{"formula": "EuPdBi", "sg": "P63mc, no. 186", "xc": "r2SCAN", "shear modulus [GPa]": 24, "Young's modulus [GPa]": 65}
{"formula": "CuAu-type copper indium sulfide", "xc": "PBE", "formation energy [eV/atom]": -0.49, "lab value": "CuInS2 (I-42d): formation enthalpy -222 kJ/mol (give or take 0.034, from 902 to 1,110 K, by Knudsen-cell mass spectrometry)"}
{"formula": "Be2B2O5", "sg": "Ima2, no. 46", "xc": "r2SCAN", "formation energy [eV/atom]": -2.62}
{"formula": "NaCaSbTe3", "sg": "Cm", "xc": "HSE06", "computed band gap [eV]": 1.36}